Simulation summary

According to r2SCAN, Cd₅S₂SeTe₂ (R3m, No. 160) has a directional harmonic mean hole mass ⟨1/m_h*⟩⁻¹ of 0.236 m₀.
At the revPBE+D3(BJ) level, ordered AlP₀.₅Sb₀.₅ (R3m, No. 160) shows a volume per atom of 23.8 A^3/atom.
According to r2SCAN+rVV10, In₂AlAsSb₂ (P3m1, No. 156) (+2% biaxial strain in the (0001) plane) (remark: doubtful: the gap is so narrow that the bands may be crossed or inverted) has a calculated E_g (direct) of 0.074 eV.
At the PBE+U level, Co₂Al₂O₅ (P6₃/mmc, No. 194) shows a magnetic moment of 0.00 Bohr magnetons per atom.
At the PBE+D3(BJ) level, BaI₂ (P3̄m1, No. 164) shows a static dielectric constant ε_0 of 6.2.
At the PBEsol level, ordered Pt₂Ge₀.₂₅Si₀.₇₅ (P2/m, No. 10) (+0.5% biaxial strain in the (001) plane) shows an a-axis lattice constant of 4.122 Å, a b lattice parameter of 5.600 Å, a lattice constant c of 8.162 Å, a D_calc of 15.19 g/cc, a ⟨d_NN⟩ of 2.456 Å and a shortest center-to-vertex distance in the Si coordination polyhedron of 2.433 Å.
At the MACE-MPA-0 (machine-learned potential) level, Ba2TiSnO6 (Fm-3m) shows a bulk modulus K of 144 GPa.
According to PET-OMAD-S (machine-learned potential), tetragonal BaTiO₃ (-1.5% biaxial strain in the (001) plane) has a volume per atom of 12.7 A^3/atom. As measured, unstrained BaTiO3 (P4mm) has a volume of 12.86 Å³/atom (diffraction).
According to PBEsol, ordered Mg₀.₅Zn₀.₅O (Cm, No. 8) (Cm order with 50% unlike pairs) has a calculated E_g of 1.84 eV. Experiment gives Mg0.5Zn0.5O (alloy) a band gap of 4.5 eV (film, metastable solid solution).
At the MACE-MPA-0 (machine-learned potential) level, CoAgCu2 (Cmmm) shows a volume per atom of 13.4 A^3/atom.
According to PBE, MgTe (P63mc) (at 1.5 GPa) has a volume per atom of 33.1 A^3/atom.
At the PBEsol level, Ba₂MnMoO₆ (Fm3̄m, No. 225) shows a magnetic moment of 0.35 Bohr magnetons per atom.
According to GFN1-xTB (tight binding), SiC (P63/mmc) has a calculated E_g (direct) of 4.147 eV. When SiC (cubic, F-43m) is measured, the smallest direct gap is 6.0 eV (300 K).
According to PBE+D3(BJ), Mo2Se3Te (P3m1) (+1% biaxial strain in the (0001) plane) has an a-axis lattice constant of 3.365 Å, a lattice constant c of 12.91 Å, a D_calc of 7.300 g/cc, a ⟨d_NN⟩ of 2.569 Å, a shortest center-to-vertex distance in the Se coordination polyhedron of 2.535 Å and a maximum first-shell bond length around selenium of 2.547 Å.
At the PBE level, TaHfC₂ (P4/mmm, No. 123) shows a heat of formation of -0.84 eV atom⁻¹.
According to WC, CoPtCu2 (P2/m) (on the lattice of CoPtNi2) has a magnetic moment of 0.42 Bohr magnetons per atom.
According to PBE, NbMo₃S₈ (Imm2, No. 44) (+0.5% biaxial strain in the (001) plane) (remark: doubtful) has an electronic density of states near the Fermi level (within about 0.4 eV) of 0.237 states/eV per atom.
According to PBEsol, Ge₇C (Amm2, No. 38) has a volume per atom of 21.1 A^3/atom.
At the PBEsol level, CuCrHfSe₄ (P2/m, No. 10) (+2% uniaxial strain along [001]) shows a volume per atom of 19.6 A^3/atom.
According to LDA, InTe (R3m, No. 160) has a volume per atom of 34.2 A^3/atom. In experiments on InTe (Fm-3m), the volume is 29.22 Å³/atom (diffraction).
At the LDA level, CoCu (R3̄m, No. 166) (-0.75% uniaxial strain along [11-20]) shows a magnetic moment of 0.77 Bohr magnetons per atom.
According to LDA, cubic GaSb (on the lattice of GaBi) has a Voigt–Reuss–Hill shear modulus of 29.84 GPa, a Young's modulus (Voigt–Reuss–Hill average) of 69.25 GPa, an elastic stiffness c11 of 64.28 GPa, an elastic stiffness c12 of 18.84 GPa, an elastic stiffness c44 of 35.81 GPa and a Hill-averaged Poisson ratio of 0.160. As measured, unstrained GaSb (F-43m) has a shear modulus of 34.2 GPa (isotropic average of measured elastic constants), a C11 of 88.4 GPa (at 298 K, from ultrasonic wave velocities) and a C44 of 43.2 GPa (300 K). As measured, unstrained GaSb (cubic, F-43m) has a Young's modulus of 76 GPa (298 K) and a C12 of 40.4 GPa (298 K). As measured, unstrained GaSb (sphalerite, F-43m) has a Poisson's ratio of 0.3.
According to rev-vdW-DF2, HfSn₂S₃Se₃ (P3m1, No. 156) has a directional harmonic mean hole mass ⟨1/m_h*⟩⁻¹ of 0.279 m₀.
According to PBEsol, ordered Mg₀.₂₅Zn₀.₇₅O (Amm2, No. 38) (-1.6% uniaxial strain along [010]) has a calculated E_g (direct) of 1.111 eV. When Mg0.25Zn0.75O (alloy, wurtzite, P63mc) is measured, the band gap is 3.8 eV (film, 300 K, optical absorption).